LaGeSi (space group P63/mmc) / r2SCAN / mean density of states in a window of roughly ±0.2 eV centred on E_F: 0.683 states/eV per atom / intraband plasma frequency ω_p (isotropic average): 6.107 eV / intraband plasma frequency ω_p (E ∥ ab): 6.675 eV / intraband plasma frequency ω_p (E ∥ c): 4.775 eV / bulk resistivity × MFP, directional mean: 9.112 10⁻¹⁶ Ω m² / in-plane ρ_0 × λ (⊥ c): 7.878 10⁻¹⁶ Ω m²
HfZn2 (space group Fd-3m), on the lattice of HfW2 / PBEsol (remark: doubtful) / electron-phonon coupling constant λ: 0.920 / electron mean free path at 300 K: 1.474 nm
rock-salt ScN (space group Fm-3m) / RPBE (remark: doubtful: the gap is so narrow that the bands may be crossed or inverted) / theoretical minimum direct band gap: 0.988 eV; vs experiment: smallest direct gap 2.1 eV (rock-salt)
NbHfCN (space group P3m1) / PBEsol / mean density of states in a window of roughly ±0.2 eV centred on E_F: 0.175 states/eV per atom / Fermi-surface average of v_F: 4.809 10⁵ m/s / arithmetic mean of the Voigt and Reuss shear moduli: 165.4 GPa / modulus of elasticity (Hill average): 417.1 GPa / stiffness matrix element C11: 550.7 GPa / stiffness matrix element C12: 172.0 GPa
ferroelectric NaNO2, [010], [100] shear strain component = +2.25% / PBE+D3 / theoretical minimum direct band gap: 2.587 eV; vs experiment: unstrained NaNO2 (Imm2): optical gap 3.22 eV (77 K, optical absorption onset)
fcc Al, biaxially strained by -0.8% in the (111) plane / PBEsol / in-plane ρ_0 × λ (⊥ c): 5.134 10⁻¹⁶ Ω m² / c-axis resistivity–mean free path product: 4.899 10⁻¹⁶ Ω m² / E_strained − E_unstrained: 0.471 meV atom⁻¹ / average in-plane normal stress (+ tensile, − compressive): -1.078 GPa
Pb3Se2Te (space group P-3m1) / LDA / mean atomic volume: 29 Å³/atom
rock salt LiCl (space group Fm-3m) / PBEsol (remark: without LO-TO splitting) / highest Γ-point phonon frequency: 210 cm⁻¹; vs experiment: LiCl (Fm-3m): highest zone-centre phonon 201 cm⁻¹ (film, far-infrared transmission)
ZrPtGe (space group F-43m) / PET-OMAD-S (machine-learned potential) / E_f: -1.0 eV/atom
ordered In0.5Al0.5P0.5As0.5 (space group Pmm2), biaxially strained by -1.5% in the (001) plane / WC / conduction-band effective mass: 0.30 m_e
wurtzite InN (space group P63mc), under 5 GPa pressure / PBEsol / stiffness matrix element C44: 46.36 GPa / isotropic Poisson ratio (VRH): 0.353 / polycrystalline longitudinal sound velocity: 5.629 km/s / transverse elastic wave velocity in the polycrystal: 2.686 km/s / Debye temperature from elastic constants: 365.7 K; vs experiment: InN (P63mc): C44 55 GPa (film, grazing-incidence inelastic x-ray scattering); InN (P63mc) at ambient pressure: Debye temperature 660 K (298 K)
ZnPd (space group P4/mmm), same cell size and shape as NiZn / PBEsol / incompressibility: 387 GPa
fcc Pd, under 10 GPa pressure / r2SCAN / mean density of states in a window of roughly ±0.2 eV centred on E_F: 1.953 states/eV per atom / Fermi-surface average of v_F: 3.056 10⁵ m/s / intraband plasma frequency ω_p (isotropic average): 7.657 eV / bulk resistivity × MFP, directional mean: 4.272 10⁻¹⁶ Ω m²; vs experiment: Pd (Fm-3m) at ambient pressure: plasma energy 5.5 eV
zinc blende InP, ε = +2.4% along [111], all other strain components zero / SevenNet-l3i5+D3(BJ) (machine-learned potential) / E_strained − E_unstrained: 5.663 meV atom⁻¹ / longitudinal stress in uniaxial tension (+) or compression (−): 2.897 GPa
InNaO2 (space group R-3m), biaxially strained by +2.4% in the (0001) plane / AM05 / E_strained − E_unstrained: 11.02 meV atom⁻¹ / average in-plane normal stress (+ tensile, − compressive): 5.865 GPa
4H-Ag (space group P63/mmc), at 5 GPa / PBEsol / mean density of states in a window of roughly ±0.2 eV centred on E_F: 0.268 states/eV per atom / Fermi-surface average of v_F: 13.61 10⁵ m/s / intraband plasma frequency ω_p (isotropic average): 9.066 eV / intraband plasma frequency ω_p (E ∥ ab): 9.029 eV / intraband plasma frequency ω_p (E ∥ c): 9.138 eV / bulk resistivity × MFP, directional mean: 8.364 10⁻¹⁶ Ω m²; vs experiment: Ag (Fm-3m) at ambient pressure: plasma energy 9.1 eV (Drude model parameter), plasma energy 9.2 eV (Drude plasma energy); Ag (phase not stated) at ambient pressure: plasma energy 9.01 eV (Drude fit to measurements, epsilon infinity taken as 1)
CuAu-ordered Ga0.5Al0.5N / PET-OMAD-S (machine-learned potential) / incompressibility: 188 GPa
TiNb (space group Pm-3m) / PBEsol / E_f: 0.1 eV/atom
Si2As2O (space group Cmc21) / revPBE (remark: doubtful: it includes the strain energy of another functional's geometry) / E_f: -0.6 eV/atom
O1-TiLiS2, biaxially strained by -0.8% in the (11-20) plane / PBEsol / intrinsic resistivity at 300 K: 74 μΩ·cm
hcp Lu, biaxially strained by +2% in the (0001) plane / PBEsol / min. optical phonon freq. at Γ (imag. as negative): 74.89 cm⁻¹ / ρ_ab (phonon-limited, 300 K): 52.84 μΩ·cm / c-axis resistivity due to electron-phonon scattering at 300 K: 22.72 μΩ·cm / electron-phonon coupling constant λ: 0.527 / electron mean free path at 300 K: 2.911 nm; vs experiment: unstrained Lu (P63/mmc): resistivity 76.6 μΩ cm (in the basal plane, 295 K, handbook value), resistivity 34.7 μΩ cm (along c, 295 K, handbook value), electron–phonon coupling constant 0.31
zinc blende ZnS (space group F-43m) / PBEsol / isotropic Poisson ratio (VRH): 0.311 / polycrystalline longitudinal sound velocity: 5.463 km/s / transverse elastic wave velocity in the polycrystal: 2.860 km/s / Debye temperature from elastic constants: 356.0 K; vs experiment: Poisson's ratio 0.29 (sphalerite, CVD material), longitudinal speed of sound 5.38 km/s (sphalerite, isotropic polycrystal average), transverse speed of sound 2.78 km/s (from the shear modulus and density), Debye temperature 315 K (cubic, 300 K)
BeTe (space group F-43m), under 4 GPa pressure / PBEsol / mean atomic volume: 21 Å³/atom
Ru2Si (space group P-62m), on the lattice of Pd2Si / PBE / magnetic moment: 0.1 μB per atom
TiSiC2 (space group R3m), biaxially strained by +1.5% in the (0001) plane / GW (G₀W₀@PBE) / theoretical E_g: 1.8 eV
cubic BAs (space group F-43m), -2.25% uniaxial strain along [110] / optB88-vdW / E_strained − E_unstrained: 6.735 meV atom⁻¹ / longitudinal stress in uniaxial tension (+) or compression (−): -6.929 GPa
ordered In0.5Ga0.5N (space group P-4m2), biaxially strained by -2% in the (110) plane / HSE06@PBE / theoretical E_g: 1.4 eV; vs experiment: In0.5Ga0.5N (alloy, wurtzite, P63mc): band gap 1.75 eV (film, 295 K, optical absorption)
Al3AsSb2 (space group P3m1) / PBEsol / a-axis lattice constant: 4.248 Å / c: 10.42 Å / crystal density: 4.073 g/cm³ / average nearest-neighbour interatomic distance: 2.564 Å / minimum first-shell coordination distance d_min of Al: 2.468 Å / d_max from Al to its first coordination shell: 2.666 Å
Sn2Cu3Pd3 (space group P-6m2) / MACE-MPA-0 (machine-learned potential) (remark: without LO-TO splitting) / highest Γ-point phonon frequency: 187 cm⁻¹
zinc blende GaP / PBEsol (remark: without LO-TO splitting) / highest Γ-point phonon frequency: 357 cm⁻¹; vs experiment: highest zone-centre phonon 364.2 cm⁻¹ (far-infrared ellipsometry)
rock-salt NaCl (space group Fm-3m) / HSE06@PBE / theoretical E_g: 6.5 eV; vs experiment: band gap 8.81 eV
Mo (space group Im-3m), under 2.5 GPa pressure / WC / mean density of states in a window of roughly ±0.2 eV centred on E_F: 0.620 states/eV per atom / Fermi-surface average of v_F: 8.045 10⁵ m/s / intraband plasma frequency ω_p (isotropic average): 8.957 eV / bulk resistivity × MFP, directional mean: 5.765 10⁻¹⁶ Ω m²; vs experiment: Mo (Im-3m): product of resistivity and mean free path 6.2 10⁻¹⁶ Ω m² (film, 295 K, by Fuchs' model, Fuchs-Sondheimer fit of resistivity against thickness); Mo (Im-3m) at ambient pressure: plasma energy 7.5 eV